DFT results

Task: estimate the vdW-DF2 result for YAlAs2 in P3m1.
Answer: hole mass (harmonic mean over directions) 1.795 m_e

Q: What does PET-OMat-S (machine-learned potential) give for Co2Ni5Pt in I4/mmm, tetragonal?
A: The energy of formation is -0.01 eV per atom.

Task: estimate the PBEsol result for MgSe2Te3Zn4 in R3m, rhombohedral (+2% uniaxial strain parallel to [1-100]).
Answer: calculated band gap 0.55 eV

Q: What does vdW-DF-C09 give for CdSb2S4 in C2/m?
A: The volume is 23.4 Å³ per atom.

Task: estimate the HISS result for CuIn3Sb2Te2 in P-4m2, tetragonal (-3% strain along the [100] axis, no transverse cell relaxation).
Answer: calculated band gap 0.90 eV

Q: What does r2SCAN give for AgMgSn2Sr in I-4m2, tetragonal (-3% uniaxial strain parallel to [001])?
A: The lowest optical phonon at the zone centre (negative if imaginary) is 33.62 cm⁻¹.

Q: What does MS-PBEl give for CaO3Ta in R3c, rhombohedral?
A: The density of states within about 0.2 eV of the Fermi level is 0.296 states/eV per atom.

Q: What does MACE-MPA-0 (machine-learned potential) give for O8PbRb2Se2 in R-3m, rhombohedral?
A: The bulk modulus is 29 GPa.

Task: estimate the r2SCAN result for Cd4HgTe6Zn in P3m1, trigonal.
Answer: energy of formation -0.49 eV per atom

Q: What does LDA give for CaCu2S4Si in I-42m, tetragonal?
A: The lowest optical phonon at the zone centre (negative if imaginary) is 53.59 cm⁻¹.

Q: What does TM give for F5KRbSc in Pmmm, orthorhombic?
A: The calculated smallest direct gap is 6.435 eV.

Q: What does HSE06 give for As4BIn4Sb in R3m, rhombohedral (remark: doubtful)?
A: The calculated band gap is 0.31 eV.

In experiments on AlRu (Pm-3m), the band gap is 0 eV (metallic, no gap).
Q: What does r2SCAN+SOC give for AlRu in Pm, monoclinic?
A: The calculated band gap is 0.00 eV.

Task: estimate the PBEsol result for L12 Ni3V (remark: without LO-TO splitting).
Answer: top optical phonon 278 cm⁻¹

Q: What does BEEF-vdW give for N4TiV2Zr in P3m1, trigonal (using the TiNbV2N4 cell parameters)?
A: The calculated band gap is 0.00 eV.

Q: What does PBEsol give for LiNOZr in Pmmn, orthorhombic?
A: The volume is 10.8 Å³ per atom.